When an Al6In(1 0 0) slab (C2/m) (14.2 Å thick film) is calculated with PBEsol, the surface energy is 0.90 J m⁻².
We ran PBE on a GaIn2(0 0 1) slab (I4/mmm) (12.6 Å thick film) and found that its E_vac − EF is 4.08 eV.
We ran PBEsol on the (10-10) surface of layered hexagonal AlN (P63/mmc) (17.2 Å film) and found that its surface energy is 1.99 J m⁻².
When MoNiSi (F-43m) is calculated with PBE, the net magnetization is 0.53 μB/atom.
We ran PBE on ordered Na0.75Li0.25Br0.25Cl0.75 (R3m) and found that its formation energy from the elements is -1.73 eV per atom.
We ran r2SCAN on In6N5P (P3m1) and found that its electronic density of states near the Fermi level (within about 0.4 eV) is 0.059 states/eV per atom.
When In2GaAlO6 (R3) is calculated with MACE-MPA-0 (machine-learned potential), the GH is 81.32 GPa, the Young's modulus (Voigt–Reuss–Hill average) is 210.1 GPa, the elastic constant C11 is 320.3 GPa, the elastic constant C12 is 146.1 GPa, the elastic constant C13 is 91.98 GPa and the elastic constant C33 is 241.4 GPa.
When the (11-20) surface of CdHgSTe (R3m) (6.6 Å film) is calculated with LDA (remark: doubtful: it includes the strain energy of another functional's geometry), the surface energy is 0.32 J m⁻².
When neutral H at an interstitial site (H_i) in stishovite (O2Si) (simulation box of 24 atoms) is calculated with PBEsol, the maximum host-atom displacement is 0.204 angstrom.
When the (100) surface of CrB-type ScSi (Cmcm) (7.9 Å film) is calculated with PBEsol, the E_vac − EF is 4.01 eV.
We ran PBEsol on a C54 Si2Ti(0 0 1) slab (4.2 Å thick film) and found that its average nearest-neighbor distance is 2.473 angstrom, its extent of the slab's atomic coordinates along the surface normal is 2.207 angstrom and its shortest interatomic distance is 2.445 angstrom.
When a sheet of NbSSe (R3m) (thickness of 4 layers) is calculated with PBE+D3(BJ), the energy of cleavage is 0.60 J m⁻².
When a Hg2MgSeTe2(1 0 0) slab (I-4m2) (4.6 Å thick film) is calculated with PBEsol+D3(BJ), the ionization potential (IP) is 5.47 eV.
We ran SevenNet-l3i5 (machine-learned potential) on BaCa5 (C2/m) and found that its mean atomic volume is 45.3 Å3/atom.
We ran PET-MAD-S 1.6 (machine-learned potential) on a neutral missing Cu atom (v_Cu) in CuOsZr2 (P4/mmm) (32-atom cell, chemical potentials of the pure elements) and found that its defect formation energy is 1.02 eV.
When As substituting for Te (10-fold site) in K5Te3 (P-1) (1 in 12) is calculated with MACE-MPA-0 (machine-learned potential), the substitutional energy is 2.50 eV.
We ran PBE on a rhombohedral AlF3(10-10) slab (5.7 Å thick film) (remark: doubtful: it includes the strain energy of another functional's geometry) and found that its surface energy is 0.81 J m⁻².
We ran PBE on a C49 HfSi2(0 0 1) slab (5.5 Å thick film) and found that its E_vac − EF is 4.32 eV. Measurements on HfSi2 (Cmcm) find a work function of 4.51 eV (298 K).
We ran PBEsol on Ge incorporated on the Si sublattice (Ge_Si) in HfSiV (P4/nmm) (1-in-8 replacement) and found that its substitutional energy is 0.29 eV.
When S8SnTiZr2 (C2/m) is calculated with optB86b-vdW, the formation energy from the elements is -1.31 eV per atom.
We ran PBE+D3(BJ) on ordered Hf0.5Zr0.5Br4 (P2) and found that its formation energy from the elements is -1.64 eV per atom.
When a GaO4P(1 1 0) slab (C2221) (5.0 Å thick film) is calculated with HSE06@PBE, the calculated lowest direct bandgap is 6.415 eV. Experiment gives bulk GaO4P (P3121) a band gap of 7.1 eV.
When a neutral Al self-interstitial (Al_i) in Al2InP3 (I-4m2) (simulation box of 30 atoms) is calculated with LDA, the maximum host-atom displacement is 0.132 angstrom.
When YSc3InN5 (Cm) is calculated with PBEsol, the a is 10.69 angstrom, the lattice constant b is 3.254 angstrom and the c is 7.963 angstrom.